Compound; Symmetry; Case; Method; Remark; Result; expt.
MoGe2; Pnma; (100) surface, 9.5 Å film; DFT (r2SCAN); doubtful: it includes the strain energy of another functional's geometry; surface energy 1.92 J/m²; -
tetragonal ordered MgS₀.₅Se₀.₅; No. 123; (110)-oriented surface, 5.3 Å thick; DFT (LDA); -; computed smallest direct gap 2.813 eV; -
half-Heusler NiMnSb; F-43m; -; DFT (LDA); -; net moment 1.33 μB per atom; saturation moment per atom = 1.28 μB (C1b)
trigonal TaNbC; No. 156; (112̄0)-oriented surface, 4.7 Å thick; DFT (PBEsol); -; work function 3.60 eV; -
orthorhombic MnFeP₂; No. 31; (010)-oriented surface, 5.2 Å thick; DFT (PBEsol); -; computed band gap 0.00 eV; -
ZB InP; -; (110)-oriented surface, 4.2 Å thick; HSE06@PBE; -; electron affinity 3.35 eV; electron affinity = 4.38 eV (single crystal, (110) face, photoelectric threshold minus gap)
baddeleyite TiO₂; -; (010)-oriented surface, 7.3 Å thick; SevenNet-l3i5 (machine-learned potential); -; surface energy 1.47 J/m²; TiO2 (rutile, P42/mnm): mean surface energy = 2.2 J/m² (surface enthalpy)
NbTe4; P4/mcc; (110) surface, 14.0 Å film; PET-OMat-S (machine-learned potential); -; surface energy 0.09 J/m²; -
Ga5P2As3; Imm2; (100) surface, 5.9 Å film; HSE06@PBE; -; computed band gap 0.93 eV; bulk GaAs0.6P0.4 (alloy, F-43m): band gap = 1.91 eV (300 K)
B20 NiSi; P213; -; DFT (PBE); doubtful: it includes the strain energy of another functional's geometry; energy of formation -0.38 eV per atom; NiSi (Pnma): formation enthalpy = -83.9 kJ/mol, or -0.435 eV/atom (298 K)
Hf4ZrN5; Immm; O substituting for N (site 3 of 3), 10% O; DFT (r2SCAN); -; "lattice constant a 3.205 Å; lattice constant b 4.524 Å; lattice constant c 16.02 Å; mean distance from the doped site to its 6 nearest neighbours 2.337 Å; change in volume per atom 0.133 %"; -
monoclinic Sc₃YAl₂N₆; No. 5; -; DFT (PBE); -; mean electronic relative permittivity 8.790; -
rhombohedral Pb₃CdS₄; No. 166; -; PET-OMat-S (machine-learned potential); -; energy of formation -0.53 eV per atom; -
orthorhombic In₂H₂ClF₃; No. 69; -; PET-MAD-S 1.6 (machine-learned potential); -; "shear modulus (Hill average) 29.22 GPa; Young's modulus (Hill average) 76.38 GPa; highest zone-centre vibration of the computed cell 1746 cm⁻¹"; -
monoclinic Al₅InSbAs₄P; No. 8; -; SevenNet-0 (machine-learned potential); -; volume 24.8 Å³ per atom; -
monoclinic Pt₆STe₅; No. 8; (010)-oriented surface, 17.5 Å thick; DFT (PBEsol); -; "mean distance to the nearest neighbour 2.482 Å; distance between the film's outermost nuclei 16.82 Å; shortest distance between two atoms 2.281 Å"; -
hexagonal ordered Ta₀.₅Nb₀.₅C; No. 187; (112̄0)-oriented surface, 9.1 Å thick; DFT (r2SCAN); -; work function 3.93 eV; -
ZB GaAs; -; -; DFT (PBE); -; bulk modulus 60 GPa; bulk modulus = 75.3 GPa (298 K, adiabatic)
rutile-type RuO₂; -; -; DFT (PBEsol); -; "lattice constant a 4.466 Å; lattice constant c 3.095 Å"; a = 4.5, c = 3.107 Å
tetragonal SnSi₂; No. 141; -; DFT (PBE); doubtful: it includes the strain energy of another functional's geometry; energy of formation 0.17 eV per atom; -
rhombohedral PbSnSe₂Te; No. 160; two-dimensional crystal, layer count 1; optB86b-vdW; -; density of states within about 0.2 eV of the Fermi level 0.483 states/eV per atom; -
ZrMoN2; P-6m2; (11-20) surface, 4.5 Å film; DFT (LDA); -; work function 3.41 eV; -
orthorhombic ordered Sn₀.₂₅Ge₀.₁₂₅Si₀.₆₂₅; No. 38; neutral vacancy on the Sn sublattice (next to 4 Si), 32 atoms/cell; DFT (r2SCAN); doubtful: the cell, or its vacuum, may be too small for this result; "mean outward shift of the defect site's first shell of neighbours 0.222 Å; largest shift of a host atom 0.846 Å"; -
monoclinic Mg₂SiGeN₄; No. 7; -; SevenNet-l3i5+D3(BJ) (machine-learned potential); -; "transverse speed of sound in a polycrystal 4.886 km/s; elastic Debye temperature 723.2 K"; -
B2 ScAl; Pm-3m; Ni substituting for Sc, 1 in 16; DFT (r2SCAN); -; substitution energy 0.55 eV; -
Fe3CoB2; Fmm2; (110) surface, 7.0 Å film; DFT (LDA); -; "density of states within about 0.2 eV of the Fermi level 0.866 states/eV per atom; spin polarisation near the Fermi level -22.18 %; largest spin moment on one atom 2.288 μB"; -
orthorhombic HfPtSi₂; No. 31; (100)-oriented surface, 8.2 Å thick; AM05; -; density of states within about 0.2 eV of the Fermi level 0.379 states/eV per atom; -
4H-SnS₂; No. 186; two-dimensional crystal, 5-layer; DFT (LDA); doubtful; ionization potential 6.72 eV; SnS2 (P-3m1): ionisation energy = 6.44 eV (single crystal, 300 K, slight surface contamination, possible band bending, XPS)
trigonal WSeS; No. 164; neutral vacancy on the S sublattice (site 1 of 2), 36 atoms/cell; PBE+D3(BJ); -; "computed widest gap near the Fermi level 0.291 eV; computed gap between filled and empty levels 0.291 eV"; WSeS (P3m1): optical gap = 1.9 eV (film, 1 layer, 0 K, photoluminescence)
Zr5Bi3As; P63/mcm; neutral As vacancy, 36-atom cell, from the pure elements; PET-MAD-S 1.6 (machine-learned potential); -; defect formation energy 1.58 eV; -
tetragonal Pd₂Pt₂SiGe₃; No. 107; -; DFT (LDA); doubtful: it includes the strain energy of another functional's geometry; energy of mixing from Pd4SiGe3 and Pt4SiGe3 in the I4mm structure 4.295 meV/atom; -
TaS₂; -; Sb substitutional on Ta in a sheet, 1 out of 12; DFT (r2SCAN); -; density of states within about 0.4 eV of the Fermi level 0.392 states/eV per atom; -